formula, symmetry, case, experimental value, theory, remark, result
V2Pd, P4/nmm, "(100) surface, 5.9 Å film", -, r2SCAN meta-GGA, doubtful, work function Φ 3.92 eV
Fe₅Sn, P3̄m1, "point defect Sn(Fe) (q = 0) (next to 8 Fe and 3 Sn), 36-atom cell", -, AM05, -, density of states N(E) averaged over approximately EF ± 0.4 eV 0.768 states/eV per atom; spin polarization ratio near the Fermi energy -23.81 %; largest local magnetic moment (spin contribution) 2.466 Bohr magnetons
PbSn₂ZnSe₄, P2/m, -, -, HSE06 hybrid DFT, -, density of states N(E) averaged over approximately EF ± 0.4 eV 0.072 states/eV per atom
ordered Sn₀.₃₇₅Si₀.₁₂₅Ge₀.₅, Cm, "point defect Va(Sn) (q = 0) (site 1 of 6), 48-atom cell", -, r2SCAN meta-GGA, -, maximum atomic displacement in the host lattice 2.396 Å
Ag₄TeO₄S, P2₁3, "point defect Cd(Ag) (3-fold site), 1 in 16", -, GGA-PBEsol, -, ΔE_sub -0.45 eV
In4FeRu3Ga4, Imm2, -, -, r2SCAN meta-GGA, -, magnetic moment per atom 0.12 μ_B/atom
K2Ba2Hg2BiSb, P-4m2, -, -, SevenNet-l3i5 (machine-learned potential), -, ΔH_mix relative to KBaHgBi (F4̄3m) and KBaHgSb (F4̄3m) -0.817 meV/atom
NbWTe₄, Cm, "nanosheet, 1 layer", -, DFT-LDA, -, density of states N(E) averaged over approximately EF ± 0.2 eV 0.725 states/eV per atom
CrNi₂(0 0 1), I4/mmm, 5.3 Å film, -, HSE06 hybrid DFT, doubtful: it includes the strain energy of another functional's geometry, surface formation energy 2.14 J/m2
TaTe4, C2/c, "Pd substituting for Ta, 1 in 6", -, GGA-PBEsol, doubtful, ΔE_sub 1.70 eV
Y₆PSe₃S₂(0 1 0), C2/m, 5.9 Å film, -, PET-OMat-S (machine-learned potential), -, surface formation energy 0.83 J/m2
AlInGa₂As₄, P4̄2m, -, -, HSE06@PBE, -, calculated band gap 1.16 eV
InGa₅PAs₅, Pm, "point defect Zn(Ga) (site 4 of 5), 1 in 10", -, GGA-PBEsol, -, ΔE_sub 0.70 eV
Lu₂VBiO₈, I4̄, -, -, r²SCAN+rVV10, doubtful: it includes the strain energy of another functional's geometry, ΔH_mix relative to LuVO₄ (I41/a) and LuBiO₄ (I41/a) 28.62 meV/atom
NiAsO₂, P1, -, -, r2SCAN meta-GGA, not the ground state, cell length a 3.956 Å; unit cell dimension b 5.188 Å; cell parameter along the c axis 5.586 Å
W5Mo5Ge6, P1, "neutral W-on-Mo antisite (6-fold site), 32-atom cell, from the pure elements", -, r2SCAN meta-GGA, -, formation energy 0.46 eV
Cu₄NiSi₂S₇, P1, "point defect Zn(Cu) (site 2 of 2), 1 in 8", -, GGA-PBEsol, -, density of states N(E) averaged over approximately EF ± 0.4 eV 0.393 states/eV per atom; spin polarization ratio near the Fermi energy -26.78 %; net μ_spin per cell 2.651 Bohr magnetons; largest local magnetic moment (spin contribution) 0.740 Bohr magnetons
GeSi5C5Sn, P3, "V substituting for Si (site 1 of 3), 1 in 15", -, DD-r²SCANH, -, calculated widest gap in the density of states around EF 1.779 eV; calculated occupied-unoccupied gap 1.779 eV; net μ_spin per cell 1 Bohr magnetons; largest local magnetic moment (spin contribution) 0.909 Bohr magnetons
Ti₆IrCo(1 0 0), I4/mmm, 6.4 Å film, -, PBEsol+DMFT, -, highest long-lived on-site d-electron moment in the paramagnetic (PM) phase 0.425 Bohr magnetons; maximum equal-time d-shell moment 1.753 Bohr magnetons; effective mass enhancement 1.307
La₃Ir₈In, Cm, "point defect Ag(Ir) (site 2 of 4), 1 in 24", -, BEEF-vdW, doubtful: it includes the strain energy of another functional's geometry, ΔE_sub 0.53 eV
orthorhombic perovskite calcium hafnium oxide, -, -, "a = 5.733, b = 7.98, c = 5.57 Å (powder, X-ray diffraction, on the paper's own axes)", r2SCAN meta-GGA, -, cell length a 5.734 Å; unit cell dimension b 7.968 Å; cell parameter along the c axis 5.555 Å
In2PSb, P-3m1, "(10-10) surface, 6.9 Å film", -, HISS, -, work function Φ 4.12 eV
Ga7CuTe9, P1, close pair, -, HSE06 hybrid DFT, -, calculated widest gap in the density of states around EF 0.754 eV; calculated occupied-unoccupied gap 0.754 eV
Ba₂Ag₄Zn₃Ga, C222, "point defect Li(Ag) (site 1 of 3), 1 in 12", -, GGA-PBEsol, -, ΔE_sub 0.16 eV
NbMo(1 1 0), Pm3̄m, 11.3 Å film, -, r2SCAN meta-GGA, -, work function Φ 4.48 eV
cotunnite-type manganous fluoride, -, -, MnF2 (P42/mnm): volume = 13.10 Å³/atom (diffraction), GGA-PBEsol, not the ground state, V/N 10.9 A^3/atom
AgAl, -, "(100) slab, about 9 Å thick ({110} on the underlying cubic axes)", -, vdW-DF2, -, work function Φ 4.43 eV
Y₃Ru₂Al₉, Immm, "point defect Al(Y) (q = 0) (17-fold site), 28-atom cell", -, HSEsol, "doubtful: the average over energy may be far from the value at the Fermi level itself, and can even change the other way", density of states N(E) averaged over approximately EF ± 0.4 eV 0.304 states/eV per atom
AgSbSe, Pnma, -, -, HISS+SOC, -, electron effective mass m* 0.40 m_0
SrCaIn2Al2Se8, P422, -, -, PET-MAD-S 1.6+D3(BJ) (machine-learned potential), -, V/N 27.3 A^3/atom
orthorhombic CsAgCl₂(0 0 1), -, 5.5 Å film, -, HSE06 hybrid DFT, -, EA 2.17 eV
Ca3Ni2Sn4, C2/m, "(010) surface, 6.8 Å film", -, HSE06 hybrid DFT, doubtful: it includes the strain energy of another functional's geometry, surface formation energy 0.91 J/m2